DFT results

antiperovskite Ca3PbO [Pm-3m, No. 221] by DFT-PBEsol => density 5.147 g/cm³, mean distance to the nearest neighbour 2.600 Å, lattice constant a 4.803 Å, mean distance from the Ca site to its 2 nearest neighbours 2.402 Å [measured: a = 4.85 Å (single crystal, 295 K, single-crystal X-ray diffraction)]
antifluorite Mg2Sn [Fm-3m, No. 225], +2% (001) biaxial strain, out-of-plane dimension fixed by PET-OMat-S (machine-learned potential) => lowest optical phonon at the zone centre (negative if imaginary) 160.9 cm⁻¹
Mo3Ag [Cmmm, No. 65] by DFT-PBEsol => lowest optical phonon at the zone centre (negative if imaginary) 23.31 cm⁻¹, electron-phonon coupling constant λ 0.589, electrons' mean free path at 300 K 6.803 nm
MgGeN2 [P3m1, No. 156], (0001) in-plane biaxial strain of +0.8% by DFT (LDA) => energy relative to the unstrained cell 1.462 meV/atom, mean in-plane stress, positive in tension 2.420 GPa
Ag [Fm-3m, No. 225], (001) in-plane biaxial strain of -1% by PBE+D3(BJ) => resistivity times mean free path, ρλ (in the basal plane) 8.420 10⁻¹⁶ Ω m², resistivity times mean free path, ρλ (along c) 8.366 10⁻¹⁶ Ω m², energy relative to the unstrained cell 0.852 meV/atom, mean in-plane stress, positive in tension -0.730 GPa
Cd2PbS3 [I-4m2] by DFT-PBEsol => volume 27.8 Å³/atom
KF [Fm-3m], +1% biaxial strain in the (001) plane by DFT-PBEsol => energy relative to the unstrained cell 0.521 meV/atom, mean in-plane stress, positive in tension 0.747 GPa
LiZnN [F-43m] by GW (G₀W₀@PBEsol) => calculated smallest direct gap 1.482 eV [measured: band gap 1.98 eV (photoacoustic spectroscopy)]